First-principles data

CGe<sub>2</sub>Sn (space group R3m), biaxially strained by +2% in the (0001) plane; r²SCAN; density of states within about 0.2 eV of the Fermi level: 0.048 states/eV per atom; energy relative to the unstrained cell: 10.37 meV/atom; mean in-plane stress, positive in tension: 4.103 GPa
tilasite (AsCaFMgO<sub>4</sub>); r²SCAN; lattice constant a: 6.698 Å; lattice constant b: 8.944 Å; lattice constant c: 7.065 Å; density: 3.801 g/cm³; mean distance to the nearest neighbour: 1.815 Å; β of the conventional cell: 113.4 °; vs observed: a = 6.691, b = 8.958, c = 7.577 Å (powder X-ray diffraction, on the paper's own axes), density 3.77 g/cm³ (tilasite, single crystal)
Ni-Cu-Al compound Ni<sub>2</sub>Cu<sub>2</sub>Al (space group I4/mmm); PET-OMat-S (machine-learned potential); volume: 11.6 Å³/atom
BaFeZnF6 (space group P312); GGA-PBEsol (remark: without LO-TO splitting); top optical phonon: 419 cm-1
SeTeZn<sub>2</sub> (space group R3m); HSE; calculated smallest direct gap: 1.535 eV; vs observed: ZnSe0.5Te0.5 (alloy, F-43m): band gap 2.12 eV
cesium gold chloride (Cs<sub>5</sub>AuCl<sub>4</sub>) (space group I4/mmm); r²SCAN; energy of formation: -1.86 eV/atom
AgLi<sub>3</sub>O<sub>6</sub>Si<sub>2</sub> (space group P2<sub>1</sub>); DFT-LDA (remark: doubtful: it includes the strain energy of another functional's geometry); energy of formation: -2.47 eV/atom
strontium calcium iodide (SrCaI<sub>4</sub>) (space group P2/m), biaxially strained by +1% in the (100) plane; HSE06+D3; calculated smallest direct gap: 4.702 eV; energy relative to the unstrained cell: 0.768 meV/atom; mean in-plane stress, positive in tension: 0.276 GPa
cubic perovskite BaNbO<sub>3</sub>; GGA-PBEsol; Poisson's ratio (Hill average): 0.281; longitudinal speed of sound in a polycrystal: 6.781 km/s; transverse speed of sound in a polycrystal: 3.741 km/s; elastic Debye temperature: 521.3 K
Ga<sub>6</sub>In<sub>2</sub>SSe<sub>7</sub> (space group P3m1), biaxially strained by +1% in the (0001) plane; PET-MAD-S 1.6+D3(BJ) (machine-learned potential); lowest optical phonon at the zone centre (negative if imaginary): 12.66 cm⁻¹
IKO<sub>6</sub>Sr<sub>2</sub> (space group R-3), biaxially strained by +0.75% in the (11-20) plane; GGA-PBEsol; energy relative to the unstrained cell: 0.527 meV/atom; mean in-plane stress, positive in tension: 0.728 GPa
V-W-Al compound V<sub>4</sub>WAl (space group P4/mmm); r²SCAN; density of states within about 0.4 eV of the Fermi level: 0.913 states/eV per atom; highest zone-centre vibration of the computed cell: 370.1 cm⁻¹
AlBGa<sub>2</sub>Sb<sub>4</sub> (space group P3m1); r2SCAN+SOC; density of states within about 0.2 eV of the Fermi level: 0.026 states/eV per atom
fcc aluminium, uniaxial strain ε = -2.4% along [111]; PBEsol+D3 (remark: doubtful: the k-mesh, or the interpolation on it, may be too coarse); volume: 15.7 Å³/atom; vs observed: unstrained Al (Fm-3m): volume 16.41 Å³/atom (diffraction)
Sr4PoS3 (space group Pm-3m); GGA-PBEsol; mean electronic relative permittivity: 5.427; long-wavelength refractive index (mean over directions): 2.330; birefringence (extraordinary less ordinary index): 0.000
scandium gallium nitride (ScGaN<sub>2</sub>) (space group R-3m); SCAN (remark: doubtful: it includes the strain energy of another functional's geometry); energy of formation: -1.16 eV/atom
Pd-Ga-In compound PdGaIn<sub>4</sub> (space group P4/mmm); r²SCAN (remark: doubtful); density of states within about 0.2 eV of the Fermi level: 0.295 states/eV per atom
H<sub>2</sub>O<sub>6</sub>Sb<sub>2</sub>Zr (space group P-3m1); r²SCAN; calculated smallest direct gap: 3.778 eV
tetragonal silicon(IV) sulfide (space group I-42d); GGA-PBEsol; volume: 21.7 Å³/atom; vs observed: volume 21.34 Å³/atom (diffraction)
Sc-Hf-Ir-Cu compound ScHfIrCu (space group F-43m); GGA-PBEsol; density of states within about 0.2 eV of the Fermi level: 0.686 states/eV per atom; mean Fermi velocity: 4.009 10⁵ m/s; shear modulus (Hill average): 51.42 GPa; Young's modulus (Hill average): 139.3 GPa; elastic constant C11: 203.8 GPa; elastic constant C12: 138.5 GPa
NiPd3Si8 (space group Pm-3m); HSE (remark: doubtful: it includes the strain energy of another functional's geometry); energy of mixing from NiSi2 and PdSi2 in the Fm-3m structure: 10.79 meV/atom
magnesium zinc antimonide (MgZn<sub>2</sub>Sb<sub>2</sub>) (space group P-3m1); GGA-PBEsol; energy of formation: -0.11 eV/atom
PbS<sub>2</sub>Se<sub>3</sub>Zn<sub>4</sub> (space group R3m), lattice parameters set to HgZn<sub>4</sub>S<sub>2</sub>Se<sub>3</sub> values; r²SCAN (remark: without LO-TO splitting); top optical phonon: 367 cm-1
A15 Mo<sub>3</sub>Pt; r²SCAN; highest zone-centre vibration of the computed cell: 251.9 cm⁻¹; Poisson's ratio (Hill average): 0.356; longitudinal speed of sound in a polycrystal: 5.612 km/s; transverse speed of sound in a polycrystal: 2.653 km/s; elastic Debye temperature: 356.3 K
CaRhCl6 (space group R-3m); GGA-PBEsol; density of states within about 0.2 eV of the Fermi level: 1.532 states/eV per atom; elastic constant C11: 5.17 GPa; elastic constant C12: 2.81 GPa; elastic constant C13: 5.37 GPa; elastic constant C33: 53.03 GPa; elastic constant C44: 3.54 GPa
WGa2 (space group R-3m); RPA@r2SCAN; energy of formation: 0.53 eV/atom
CaScAg2Pb2 (space group P-3m1); HSE; volume: 24.7 Å³/atom
calcium palladium fluoride (CaPdF<sub>6</sub>) (space group Fm-3m); HSE12s; bulk modulus: 62 GPa
gallium aluminum nitride (GaAl<sub>4</sub>N<sub>5</sub>) (space group I-4); r²SCAN; lowest optical phonon at the zone centre (negative if imaginary): 252.4 cm⁻¹; mean lattice thermal conductivity at 300 K: 103.7 W/(m K); lattice thermal conductivity across the c axis at 300 K: 107.0 W/(m K); lattice thermal conductivity along the c axis at 300 K: 97.04 W/(m K); mean lattice thermal conductivity at 300 K with a single isotope of each element: 107.3 W/(m K)
Fe<sub>6</sub>GeNi<sub>3</sub>Si<sub>2</sub> (space group Imm2); MS1; density of states within about 0.4 eV of the Fermi level: 0.498 states/eV per atom; spin polarisation near the Fermi level: -20.30 %; largest spin moment on one atom: 2.801 μB
zirconium tantalum vanadium germanide (Zr<sub>3</sub>TaV<sub>4</sub>Ge<sub>4</sub>) (space group I4mm); r²SCAN; density of states within about 0.4 eV of the Fermi level: 0.446 states/eV per atom
Ca-Ni-Ga compound CaNiGa<sub>6</sub> (space group P4/mmm), lattice parameters set to CaAuGa<sub>6</sub> values; r²SCAN; density of states within about 0.2 eV of the Fermi level: 0.354 states/eV per atom